Computed values

Pt2Ni3Co in P2/m by r2SCAN => net moment 0.88 μB/atom
Al2Pd4BaSi2(112) surface in P4/mmm by r2SCAN => surface energy 1.09 J/m2
WTi4C4N(31-2) surface in C2/m by r2SCAN => work function 3.61 eV
PbSn9O20 in P2/m by HSE06 => calculated band gap 2.47 eV
tungsten dioxide in P6_3/mmc by QSGW with the vertex => band gap by QSGW with the vertex 2.13 eV, least direct gap by QSGW with the vertex 2.68 eV
NbCoSi in Pnma by r2SCAN => net moment 0.00 μB/atom
Ni2Sm2I in P6_3/mmc by r2SCAN (remark: 4f levels left out) => calculated band gap 0.00 eV
CuCs2SbO4 in P2_1/m by HSE06 => calculated band gap 3.02 eV
Ca2Ta(PO4)3 in Fddd, ion: Mn2+ by a hybrid's calculation of manganese's light (HSE06 ΔSCF on r²SCAN+U's structure, scaled to measurement) => energy of Mn²⁺'s emission 2.23 eV
GaZnIO6(10-10) surface in P321 by r²SCAN+rVV10 (remark: about 1.3 eV less on a face of like energy; a learned potential puts a cut that couldn't be used 0.24 J/m² lower) => semilocal electron affinity 7.15 eV, semilocal ionisation energy 8.92 eV
Sc5ZrN4 in P-3m1, (10-12) surface by r²SCAN+rVV10 => surface energy 1.78 J/m2
WSn3TeSe4 in Pc by HSE06+D3 => calculated band gap with spin-orbit coupling 1.12 eV, density 7.45 g/cm³, energy above competing phases 48 meV/atom